How well do first-principles methods describe DyCuAl (P-62m)?

Net moment: calculated: TM 1.661 μB/atom; HSE06 hybrid DFT 1.762 μB/atom; GGA-PBEsol 1.611 μB/atom; r2SCAN meta-GGA 1.714 μB/atom; HSEsol 1.758 μB/atom; PBEsol+SOC 1.591 μB/atom | lab: 2.89 μB (saturation moment per atom, Fe2P type, printed per rare-earth atom)
Lattice constant c: calculated: GGA-PBEsol 3.95 Å | lab: 4.035 Å (polycrystal, 300 K, X-ray powder diffraction)
Lattice constant a: calculated: GGA-PBEsol 6.97 Å | lab: 7.02 Å (polycrystal, 300 K, X-ray powder diffraction); 7.023 Å (ZrNiAl type); 7.015 Å (ZrNiAl type)